First-principles data

We ran r2SCAN on the mercury beryllium sulfide HgBeS2 in No. 122 and found that its V/N is 19.2 Å^3/atom. When Ge5As2Te8 in No. 164 is calculated with r2SCAN+rVV10, the V/N is 26.8 Å^3/atom. We ran r2SCAN+rVV10 on the gold tantalum oxide AuTaO3 in No. 12 and found that its V/N is 14.5 Å^3/atom. When intermetallic MoOsBe in No. 46 is calculated with r2SCAN, the V/N is 12.2 Å^3/atom. We ran r2SCAN on intermetallic Ca2Pd2Sn in No. 15 and found that its V/N is 22.8 Å^3/atom. We ran r2SCAN on C14 MgCo2 in No. 194 and found that its V/N is 13.2 Å^3/atom. When sulfuryl fluoride in No. 92 is calculated with r2SCAN+rVV10, the V/N is 14.2 Å^3/atom. When YHf5N6 in C2/m is calculated with r2SCAN, the V/N is 12.0 Å^3/atom. When Ag2HgSnSe4 (Pmn21) is measured, the volume is 27.13 Å³/atom (diffraction). We ran r2SCAN+rVV10 on the silver mercury tin selenide Ag2HgSnSe4 in No. 82 (spin-unpolarized) and found that its V/N is 27.8 Å^3/atom. We ran r2SCAN on TiVIr2 in Cmcm and found that its V/N is 14.3 Å^3/atom. We ran r2SCAN on the zirconium oxide Zr2O in No. 224 (spin-unpolarized) and found that its V/N is 18.9 Å^3/atom. We ran r2SCAN on PbLaO in P4/nmm and found that its V/N is 24.3 Å^3/atom. When Sr7Al12WO24Se2 in No. 8 is calculated with r2SCAN, the V/N is 17.4 Å^3/atom. When La2Hg3O6 in R-3c is calculated with r2SCAN, the V/N is 23.6 Å^3/atom. We ran PBEsol on intermetallic Ba2Ca3Mg2 in No. 65 and found that its V/N is 40.1 Å^3/atom. When Zn2SeS in No. 115 is calculated with r2SCAN+rVV10, the V/N is 20.9 Å^3/atom.